Nb2GaP in R-3m
functional: r²SCAN
ρ: 6.960 g/cm³
mean NN distance: 2.513 Å
unit cell dimension a: 3.557 Å
lattice constant c: 18.71 Å
average distance from the Nb site to its 6 nearest neighbors: 2.586 Å

Ag2InBiCl6 in R3
functional: r²SCAN
ρ: 4.420 g/cm³
mean NN distance: 2.730 Å
unit cell dimension a: 7.150 Å
lattice constant c: 19.15 Å
average distance from the Ag site to its 6 nearest neighbors: 2.781 Å

TiAu5 in P-62m
functional: r²SCAN
ρ: 16.67 g/cm³
mean NN distance: 2.815 Å
unit cell dimension a: 4.952 Å
lattice constant c: 4.844 Å
average distance from the Ti site to its 12 nearest neighbors: 2.881 Å

TiTaCu2 in Pmmm
functional: PBEsol
ρ: 10.47 g/cm³
mean NN distance: 2.674 Å
unit cell dimension a: 2.737 Å
b lattice parameter: 3.827 Å
lattice constant c: 5.389 Å
average distance from the Cu site to its 12 nearest neighbors: 2.712 Å

CdZn3Pb2O8 in R-3m
functional: r²SCAN
ρ: 7.907 g/cm³
mean NN distance: 2.104 Å
unit cell dimension a: 6.315 Å
lattice constant c: 15.52 Å
average distance from the Pb site to its 4 nearest neighbors: 2.094 Å

La7Tl in Fm-3m
functional: r²SCAN
ρ: 7.161 g/cm³
mean NN distance: 3.640 Å
unit cell dimension a: 10.30 Å
average distance from the Tl site to its 12 nearest neighbors: 3.640 Å

Mg2NCl in R-3m
functional: r²SCAN
ρ: 2.920 g/cm³
mean NN distance: 2.296 Å
unit cell dimension a: 3.293 Å
lattice constant c: 17.82 Å
average distance from the Mg site to its 3 nearest neighbors: 2.149 Å
experiment: a = 3.299, c = 17.857 Å (powder X-ray diffraction)

WRu in P-1
functional: r²SCAN
ρ: 16.07 g/cm³
mean NN distance: 2.649 Å
unit cell dimension a: 2.757 Å
b lattice parameter: 4.770 Å
lattice constant c: 5.247 Å
average distance from the Ru site to its 12 nearest neighbors: 2.743 Å

SrSiO3 in Pm-3m, under uniaxial strain of -1.6% in the [110] direction
functional: r²SCAN
ρ: 5.586 g/cm³
mean NN distance: 1.968 Å
minimum first-shell distance around Sr: 2.548 Å
maximum distance from Sr to its first-shell neighbors: 2.589 Å
mean strain normal to the load axis: 0.334 %
experiment: unstrained SrSiO3 (hexagonal SrSiO3): density = 3.65 g/cm³ (single crystal)

Ta3V in P2/m
functional: r²SCAN
ρ: 14.52 g/cm³
mean NN distance: 2.770 Å
unit cell dimension a: 2.830 Å
b lattice parameter: 4.545 Å
lattice constant c: 5.360 Å
lattice angle β of the conventional cell: 100.0 degrees

KRb2P in Fm-3m
functional: PBEsol
ρ: 2.950 g/cm³
mean NN distance: 3.532 Å
unit cell dimension a: 8.156 Å
average distance from the Rb site to its 8 nearest neighbors: 3.532 Å

Au3Si in Pmm2
functional: PBEsol
ρ: 15.19 g/cm³
mean NN distance: 2.675 Å
unit cell dimension a: 3.146 Å
b lattice parameter: 4.065 Å
lattice constant c: 5.289 Å
average distance from the Au site to its 12 nearest neighbors: 2.916 Å

B5N4Sb in I-4m2
functional: r²SCAN
ρ: 4.680 g/cm³
mean NN distance: 1.676 Å
unit cell dimension a: 2.610 Å
lattice constant c: 24.15 Å
average distance from the Sb site to its 4 nearest neighbors: 2.610 Å

BaYPd2P2 in P-3m1
functional: r²SCAN
ρ: 6.453 g/cm³
mean NN distance: 2.681 Å
unit cell dimension a: 4.185 Å
lattice constant c: 8.500 Å
average distance from the Y site to its 12 nearest neighbors: 3.049 Å

ZrTiMo2N4 in Pmmm
functional: r²SCAN
ρ: 7.716 g/cm³
mean NN distance: 2.147 Å
unit cell dimension a: 3.067 Å
b lattice parameter: 4.404 Å
lattice constant c: 6.166 Å
average distance from the Mo site to its 6 nearest neighbors: 2.184 Å

Ta3NbAs4P4 in P1
functional: r²SCAN
ρ: 8.567 g/cm³
mean NN distance: 2.542 Å
unit cell dimension a: 4.842 Å
b lattice parameter: 6.684 Å
lattice constant c: 7.015 Å
mean bond length at the Nb site for 11-fold coordination: 2.802 Å

Cd7S3Te4 in Imm2
functional: r²SCAN
ρ: 5.398 g/cm³
mean NN distance: 2.666 Å
unit cell dimension a: 4.426 Å
b lattice parameter: 31.27 Å
lattice constant c: 6.193 Å
average distance from the Cd site to its 4 nearest neighbors: 2.717 Å

MnNi5 in P-6m2
functional: r²SCAN
ρ: 8.674 g/cm³
mean NN distance: 2.480 Å
unit cell dimension a: 2.523 Å
lattice constant c: 12.10 Å
average distance from the Mn site to its 12 nearest neighbors: 2.519 Å

Na2CdSnSe4 in I-4
functional: r²SCAN
ρ: 4.028 g/cm³
mean NN distance: 2.641 Å
unit cell dimension a: 6.751 Å
lattice constant c: 10.73 Å
average distance from the Se site to its 4 nearest neighbors: 2.746 Å

LiTlI2 in Cmcm
functional: r²SCAN
ρ: 5.184 g/cm³
mean NN distance: 2.948 Å
unit cell dimension a: 4.619 Å
b lattice parameter: 15.65 Å
lattice constant c: 8.243 Å
average distance from the I site to its 2 nearest neighbors: 2.757 Å

Sc5Cr in Cmmm
functional: r²SCAN
remark: not the ground state
ρ: 3.328 g/cm³
mean NN distance: 2.954 Å
unit cell dimension a: 5.044 Å
b lattice parameter: 15.80 Å
lattice constant c: 3.465 Å
Sc-site bond distance averaged over the first neighbor shell: 3.291 Å

HfZr2S3Se3 in P3m1
functional: r2SCAN+rVV10
ρ: 5.316 g/cm³
mean NN distance: 2.599 Å
unit cell dimension a: 3.717 Å
lattice constant c: 18.12 Å
average distance from the Hf site to its 6 nearest neighbors: 2.611 Å

MoTiSiC3 in P3m1
functional: r²SCAN
ρ: 4.762 g/cm³
mean NN distance: 1.951 Å
unit cell dimension a: 3.178 Å
lattice constant c: 8.289 Å
average distance from the Mo site to its 4 nearest neighbors: 2.029 Å

HfTiMnPt in P4mm
functional: r²SCAN
ρ: 12.69 g/cm³
mean NN distance: 2.683 Å
unit cell dimension a: 3.181 Å
lattice constant c: 6.160 Å
average distance from the Pt site to its 14 nearest neighbors: 2.935 Å

Cu2SiS3 in Imm2
functional: r²SCAN
ρ: 3.990 g/cm³
mean NN distance: 2.182 Å
unit cell dimension a: 3.634 Å
b lattice parameter: 10.92 Å
lattice constant c: 5.274 Å
average distance from the Si site to its 4 nearest neighbors: 2.180 Å
experiment: Cu2SiS3 (tetragonal): density = 3.63 g/cm³ (300 K, low-temperature allotrope)

Li2In2Se3Te in C2
functional: r²SCAN
ρ: 4.514 g/cm³
mean NN distance: 2.596 Å
unit cell dimension a: 13.36 Å
b lattice parameter: 6.069 Å
lattice constant c: 6.173 Å
lattice angle β of the conventional cell: 116.7 degrees

YNbO4 in P2/c
functional: HSE06
ρ: 5.599 g/cm³
mean NN distance: 1.959 Å
unit cell dimension a: 5.096 Å
b lattice parameter: 5.434 Å
lattice constant c: 5.294 Å
lattice angle β of the conventional cell: 95.99 degrees
experiment: YNbO4 (C2/c): density = 5.52 g/cm³

B2 RuAl in Pm-3m, -0.75% biaxial strain in the (110) plane
functional: r²SCAN
ρ: 8.099 g/cm³
mean NN distance: 2.563 Å
minimum first-shell distance around Ru: 2.563 Å
maximum distance from Ru to its first-shell neighbors: 2.585 Å
ε_zz (z normal to the (110) plane): 0.536 %
experiment: unstrained RuAl (B2, Pm-3m): density = 7.95 g/cm³

In5AlP6 in R3
functional: r²SCAN
ρ: 4.395 g/cm³
mean NN distance: 2.476 Å
unit cell dimension a: 7.126 Å
lattice constant c: 20.28 Å
P-site bond distance averaged over the first neighbor shell: 2.501 Å

Na2CaCl4 in Cmmm
functional: r²SCAN
ρ: 2.077 g/cm³
mean NN distance: 2.753 Å
unit cell dimension a: 7.917 Å
b lattice parameter: 11.41 Å
lattice constant c: 4.033 Å
average distance from the Ca site to its 6 nearest neighbors: 2.726 Å

Mg2V2O7 in C2/m
functional: r²SCAN
ρ: 3.299 g/cm³
mean NN distance: 1.778 Å
unit cell dimension a: 6.333 Å
b lattice parameter: 8.622 Å
lattice constant c: 4.950 Å
lattice angle β of the conventional cell: 102.2 degrees
experiment: Mg2V2O7 (triclinic, P-1): density = 3.26 g/cm³ (calculated from unit cell, X-ray)

HfZrMoRh in F-43m
functional: r²SCAN
ρ: 11.03 g/cm³
mean NN distance: 2.840 Å
unit cell dimension a: 6.559 Å
average distance from the Rh site to its 8 nearest neighbors: 2.840 Å